Hg2PdK2Cl8 [C2/m, monoclinic], (100) plane strained biaxially by +3% by r²SCAN => volume 28.2 Å³ per atom
La2Rh4FeAs3 [P-4m2] by r²SCAN (remark: doubtful) => spin polarisation near the Fermi level -27.06 %, largest spin moment on one atom 3.062 μB
C14H8N2 [P21, monoclinic] by HSE06+D3(BJ) (remark: doubtful: this method may have relaxed the cell to another structure than the given one) => volume 10.3 Å³ per atom [observed: volume = 10.79 Å³/atom (173 K, diffraction)]
C8H12S4 [P-1] by rVV10 (remark: doubtful) => hole mass (harmonic mean over directions) 1.992 m_e